Gd(NO₃)(OH)₂ (P2₁, monoclinic) / AM05 / Gd spin magnetic moment ms 6.83 μ_B
GdB6 (Pm-3m) / DFT-PBE / Gd spin magnetic moment ms 6.77 μ_B; vs measured: ordered moment = 6.9 μB (for Gd, by neutron diffraction)
Ba₂GdInSe₅ (Cmc2₁, orthorhombic) / HSEsol / Gd spin magnetic moment ms 7.00 μ_B
GdRh₂Si₂ (I4/mmm, tetragonal) / PBE+D3 / Gd spin magnetic moment ms 7.01 μ_B
GdScS3 (Pnma), on the r2SCAN structure / r2SCAN with its own U and V / Gd spin magnetic moment ms 6.97 μ_B
GdPt (Pnma, orthorhombic) / r2SCAN+D3 / Gd spin magnetic moment ms 7.08 μ_B
gadolinium orthoferrite (GdFeO₃) / HSE06+D3 / Gd spin magnetic moment ms 6.86 μ_B / Fe spin magnetic moment ms 3.96 μ_B
Ba₃Gd₂P₄S₁₆ (Pbcn, orthorhombic) / vdW-DF3-opt2 / Gd spin magnetic moment ms 6.89 μ_B